{"compound": "rhombohedral CdAl4N4Te", "space_group": "R3m", "method": "PBEsol", "remark": "without LO-TO splitting", "top optical phonon [cm-1]": 754}
{"compound": "tetragonal Ag2InGaSe4", "space_group": "I-42m", "method": "PET-OMat-S (machine-learned potential)", "shear modulus (Hill average) [GPa]": 16.09, "Young's modulus (Hill average) [GPa]": 43.39, "elastic constant C11 [GPa]": 58.47, "elastic constant C12 [GPa]": 41.31, "elastic constant C13 [GPa]": 41.09, "elastic constant C33 [GPa]": 65.01}
{"compound": "rhombohedral GaSiP", "space_group": "R3m", "method": "PET-OMAD-S (machine-learned potential)", "bulk modulus [GPa]": 80}
{"compound": "hexagonal trimagnesium dinitride", "space_group": "P63/mmc", "observed": "Mg3N2 (Ia-3): band gap = 2.8 eV", "method": "SCAN", "calculated band gap [eV]": 1.9}
{"compound": "tetragonal LuZnGa3", "space_group": "I4mm", "system": "cell parameters taken from LaZnGa3", "method": "PBEsol", "mean distance to the nearest neighbour [Å]": 2.614, "mean distance from the Lu site to its 16 nearest neighbours [Å]": 3.324}
{"compound": "orthorhombic Mn2FeNi", "space_group": "Pmm2", "system": "external pressure of 4 GPa", "method": "HSE06", "density of states within about 0.2 eV of the Fermi level [states/eV per atom]": 0.526, "mean Fermi velocity [10⁵ m/s]": 4.055}
{"compound": "tetragonal ScTiS", "space_group": "P4/nmm", "method": "HSE06", "energy of formation [eV/atom]": -1.4}
{"compound": "rhombohedral SrVO2", "space_group": "R-3m", "system": "cell parameters taken from CaVO2", "method": "r2SCAN", "remark": "without LO-TO splitting", "top optical phonon [cm-1]": 507}
{"compound": "B2NP", "space_group": "Pmn21", "system": "at 12 GPa", "method": "PBE0", "calculated smallest direct gap [eV]": 2.315}
{"compound": "tetragonal Ag2AlBSe4", "space_group": "I-4", "method": "HSE06", "calculated band gap [eV]": 2.4}
{"compound": "rhombohedral SnGe2C", "space_group": "R3m", "method": "HSE06", "density of states within about 0.2 eV of the Fermi level [states/eV per atom]": 0.021}
{"compound": "tetragonal TaRuCu", "space_group": "I4mm", "method": "r2SCAN", "density of states within about 0.2 eV of the Fermi level [states/eV per atom]": 0.516, "mean Fermi velocity [10⁵ m/s]": 1.796, "Drude plasma energy (mean over directions) [eV]": 2.269, "Drude plasma energy (in the basal plane) [eV]": 2.248, "Drude plasma energy (along c) [eV]": 2.311, "resistivity times mean free path, ρλ (mean over directions) [10⁻¹⁶ Ω m²]": 43.26}
{"compound": "tetragonal Rh2MgIn", "space_group": "P4/mmm", "method": "optB88-vdW", "energy of formation [eV/atom]": -0.5}
{"compound": "luzonite Ga3AlAs4", "observed": "Ga0.75Al0.25As (alloy, F-43m): band gap = 1.81 eV (film, 300 K, direct, reflectivity)", "method": "r2SCAN", "calculated band gap [eV]": 1.3}
{"compound": "cubic Ca3GeO5", "space_group": "P-43m", "method": "TM", "mean electron mass [m_e]": 0.41}
{"compound": "trigonal RbNaTeBr6", "space_group": "P312", "method": "LDA", "remark": "doubtful: it relaxed to a cell whose proportions differ from the given one's by over 8%", "volume [Å³/atom]": 35}
{"compound": "montroydite (HgO)", "space_group": "Pnma", "system": "+2% biaxial strain in the (001) plane, other dimensions held", "method": "r²SCAN+D3(BJ)", "remark": "without LO-TO splitting", "top optical phonon [cm-1]": 600}
{"compound": "triclinic SrLiAuGeS2Se2", "space_group": "P1", "method": "PBEsol", "volume [Å³/atom]": 23}
{"compound": "tetragonal MgYAgAu", "space_group": "I4/mmm", "method": "HSE06", "bulk modulus [GPa]": 72}
{"compound": "monoclinic KGeTaO5", "space_group": "C2/c", "method": "r2SCAN", "hole mass (harmonic mean over directions) [m_e]": 2.467}
{"compound": "orthorhombic MgHgS2", "space_group": "Pmmn", "system": "cell parameters taken from MgCdS2", "method": "HSE06", "calculated band gap [eV]": 0.5}
{"compound": "triclinic SrCaF2Br2", "space_group": "P-1", "method": "LDA", "remark": "doubtful: it includes the strain energy of another functional's geometry", "energy of formation [eV/atom]": -3.3}
{"compound": "triclinic CuNbVO6", "space_group": "P1", "method": "PBEsol", "volume [Å³/atom]": 13}
{"compound": "TiRuAl2", "space_group": "F-43m", "method": "HSEsol", "calculated smallest direct gap [eV]": 0.854}